Task: estimate the GFN1-xTB (tight binding) result for zinc-blende GaAs (F-43m) (-2% (001) biaxial strain).
Answer: strain energy per atom 5.243 meV/atom and avg. in-plane stress (+ = tension) -1.802 GPa

As measured, unstrained MgB2 (P6/mmm) has a resistivity of 14.4 μΩ cm (polycrystal, 300 K, fully dense, minor MgO, four-probe).
Q: What does DFT (PBEsol) give for AlB2-type MgB2 (P6/mmm) (ε_[11-20] = -1.5%, uniaxial) (remark: doubtful)?
A: The bulk resistivity at room temperature is 5.8 μΩ cm.

Task: estimate the DFT (PBEsol) result for strontium calcium sulfide (SrCa3S4) (Pm-3m).
Answer: ΔH_f -2.18 eV per atom

Task: estimate the optB88-vdW result for copper scandium gallium oxide (Cu2ScGaO4) (R-3m) (periodic 1/1 multilayer).
Answer: calculated bandgap 1.15 eV

Measurements on SrF2 (Fm-3m) find a thermal conductivity of 8.3 W/(m K) (cubic, single crystal, 300 K).
Task: estimate the PET-OMAD-S (machine-learned potential) result for cubic SrF2 (Fm-3m).
Answer: κ_l,avg (300 K) 7.712 W m-1 K-1 and average lattice thermal conductivity of the isotopically pure crystal at 300 K 7.722 W m-1 K-1

Task: estimate the DFT (r2SCAN) result for NbMoHfC (P-6m2).
Answer: calculated bandgap 0.00 eV

Experimentally, Zr (P63/mmc) at ambient pressure has a Young's modulus of 96.5 GPa (297 K, crystal bar), a C11 of 144 GPa (experimental value quoted from Landolt-Börnstein) and a C12 of 74 GPa (experimental value quoted from Landolt-Börnstein). Experimentally, Zr (hcp, P63/mmc) at ambient pressure has a shear modulus of 35 GPa.
Q: What does DFT (PBEsol) give for α-Zr (P63/mmc) (at 4.5 GPa)?
A: The electronic density of states near the Fermi level (within about 0.2 eV) is 1.011 states/eV per atom, the mean Fermi velocity ⟨v_F⟩ is 3.502 10⁵ m/s, the G_H is 28.74 GPa, the polycrystalline Young's modulus (Hill) is 79.46 GPa, the single-crystal elastic constant C11 is 152.4 GPa and the single-crystal elastic constant C12 is 86.10 GPa.

When TiSe (P63/mmc) is measured, the volume is 17.06 Å³/atom (diffraction).
Task: estimate the GFN1-xTB (tight binding) result for titanium selenide (TiSe) (P-6m2).
Answer: average volume per atom 18.3 Å^3/atom

Task: estimate the DFT (PBEsol) result for antifluorite Li2Te (ε_[111] = -1.2%, uniaxial).
Answer: ν_H 0.224, speed of sound (longitudinal, polycrystalline) 3.885 km/s, transverse elastic wave velocity in the polycrystal 2.317 km/s and elastic Debye temperature θ_D 271.8 K

When GaP (F-43m) at ambient pressure is measured, the volume is 20.24 Å³/atom (diffraction).
Task: estimate the MS2 result for zinc-blende GaP (at 1.5 GPa).
Answer: average volume per atom 20.4 Å^3/atom

Experimentally, unstrained ZnTe (zincblende, F-43m) has a band gap of 2.28 eV (300 K).
Task: estimate the DFT (PBEsol) result for zinc-blende ZnTe (+0.5% (001) biaxial strain).
Answer: calculated lowest direct bandgap 1.219 eV

Task: estimate the hybrid DFT (HSE06) result for AlBP2 (P3m1) (ε_[1-100] = -1.5%, uniaxial).
Answer: calculated lowest direct bandgap 2.035 eV

Task: estimate the revPBE result for gamma-MoC (P-6m2).
Answer: basal-plane resistivity scaling figure of merit (ρ_0λ) 15.71 10⁻¹⁶ Ω m² and ρ_0 × λ (∥ c) 19.10 10⁻¹⁶ Ω m²

When SrCl2 (Fm-3m) is measured, the shear modulus is 14.69 GPa (fluorite, 300 K, Hill average from single-crystal constants, resonance), the C11 is 70.2 GPa (195 K, ultrasonic pulse echo), the C12 is 16 GPa (fluorite, single crystal, 300 K, ultrasonic) and the C44 is 9.72 GPa (195 K, ultrasonic pulse echo).
Task: estimate the DFT-LDA result for fluorite-type SrCl2 (Fm-3m).
Answer: G_H 16.79 GPa, polycrystalline Young's modulus (Hill) 44.71 GPa, single-crystal elastic constant C11 82.05 GPa, single-crystal elastic constant C12 25.35 GPa and single-crystal elastic constant C44 11.65 GPa

Q: What does PBEsol+D3 give for GeSSe (P3m1) (ε_[0001] = -1%, uniaxial)?
A: The average volume per atom is 19.9 Å^3/atom.

When BN (cubic, F-43m) is measured, the shear modulus is 409 GPa (isotropic average). When BN (hexagonal, P63/mmc) is measured, the Young's modulus is 33.9 GPa (ceramic, 297 K, hot-pressed, 97% BN, perpendicular to molding pressure).
Q: What does PET-OMAD-S (machine-learned potential) give for w-BN (P63mc)?
A: The G_H is 359.8 GPa, the polycrystalline Young's modulus (Hill) is 812.8 GPa, the single-crystal elastic constant C11 is 879.1 GPa, the single-crystal elastic constant C12 is 162.4 GPa, the single-crystal elastic constant C13 is 50.68 GPa and the single-crystal elastic constant C33 is 1007 GPa.

Task: estimate the RPBE result for tin nitride (SnN3) (R-3m) (remark: doubtful).
Answer: electronic density of states near the Fermi level (within about 0.2 eV) 0.146 states/eV per atom

Q: What does GW (G0W0@PBE) give for Ga2BP3 (P3m1)?
A: The calculated bandgap is 1.54 eV.

Experimentally, unstrained AlSb (F-43m) has a smallest direct gap of 2.22 eV (300 K).
Q: What does PBE+SOC give for zinc-blende AlSb (+3% (001) biaxial strain)?
A: The calculated lowest direct bandgap is 0.694 eV.

When unstrained Sn (Fd-3m) is measured, the volume is 34.19 Å³/atom (diffraction).
Task: estimate the DFT (r2SCAN) result for alpha-Sn (+3% (001) biaxial strain).
Answer: average volume per atom 36.5 Å^3/atom

Q: What does AM05 give for TiOs (Pm-3m) (on the lattice of HfOs) (remark: doubtful)?
A: The mean Fermi velocity ⟨v_F⟩ is 5.132 10⁵ m/s.

Task: estimate the DFT (PBEsol) result for Ga3PSb2 (Imm2).
Answer: lattice constant a 4.165 Å, unit cell dimension b 12.47 Å, length of lattice vector c 5.869 Å, ρ_calc 5.269 g/cm³ and mean NN distance 2.455 Å

Task: estimate the DFT (r2SCAN) result for Rb2WCl6 (Fm-3m) (on the lattice of Cs2WCl6).
Answer: electronic density of states near the Fermi level (within about 0.2 eV) 1.444 states/eV per atom

Task: estimate the DFT (r2SCAN) result for hafnium titanium nitride (HfTiN2) (P4/mmm) (periodic 1/1 multilayer).
Answer: bulk resistivity at room temperature 24.2 μΩ cm

Experimentally, PdCu (Pm-3m) has a resistivity of 5.48 μΩ cm (polycrystal, 295 K, resistometry).
Task: estimate the DFT (PBEsol) result for B2 PdCu.
Answer: bulk resistivity at room temperature 4.4 μΩ cm

Q: What does DFT (r2SCAN) give for B2 ScMg (Pm-3m)?
A: The electron-phonon coupling constant λ is 0.317 and the electronic mean free path at T = 300 K is 5.372 nm.

Q: What does PET-OMAD-S (machine-learned potential) give for Li3Al2 intermetallic (R-3m)?
A: The ΔH_f is -0.18 eV per atom.

Q: What does DFT (PBEsol) give for LiPbF3 (Pm-3m) (on the lattice of LiBaF3) (remark: without LO-TO splitting)?
A: The maximum zone-center phonon frequency (no LO-TO splitting) is 381 cm⁻¹.

Experimentally, SrS (Fm-3m) at ambient pressure has a volume of 27.26 Å³/atom (diffraction).
Q: What does DFT (r2SCAN) give for rock-salt SrS (at 8 GPa)?
A: The average volume per atom is 24.6 Å^3/atom.

Q: What does DFT-LDA give for silver bismuth oxide (AgBiO2) (R-3m) (remark: doubtful: it includes the strain energy of another functional's geometry)?
A: The ΔH_f is -0.75 eV per atom.

In experiments on unstrained ZrRu (Pm-3m), the volume is 17.21 Å³/atom (diffraction).
Q: What does DFT (PBEsol) give for B2 ZrRu (Pm-3m) (+3% biaxial strain in the (001) plane)?
A: The average volume per atom is 17.6 Å^3/atom.

As measured, NaH (Fm-3m) at ambient pressure has a highest zone-centre phonon of 500.3 cm⁻¹ (powder, zone-centre TO phonon).
Task: estimate the DFT (PBEsol) result for NaH (Fm-3m) (at 12 GPa) (remark: without LO-TO splitting).
Answer: maximum zone-center phonon frequency (no LO-TO splitting) 831 cm⁻¹